Computed values

At the LC-ωPBE level, Ga2SeTe2 (space group No. 44) shows a calculated bandgap of 6.6 eV. Experiment gives Ga2SeTe2 (defect zincblende with ordered vacancy planes, F-43m) a band gap of 1.22 eV (optical transmission and reflectance). According to DFT-r2SCAN, GaHf2Ge3 (space group No. 166) has a calculated bandgap of 0.0 eV. According to BEEF-vdW, In4ZnN4S (space group No. 160) ((0001)-plane biaxial strain: +2%) has a calculated bandgap of 0.0 eV. At the DFT (LDA) level, TiZn6O8 (space group No. 225) (uniaxial [111] strain of +1.5%) shows a calculated bandgap of 1.4 eV. According to BEEF-vdW, AlTl4Ir4B (space group No. 12) has a calculated bandgap of 0.0 eV. According to HISS, WN (space group P63mc) has a calculated bandgap of 0.0 eV. According to TPSSh, Hg3CaF8 (space group No. 221) has a calculated bandgap of 3.0 eV. At the HSEsol level, IrRu (space group No. 51) shows a calculated bandgap of 0.0 eV.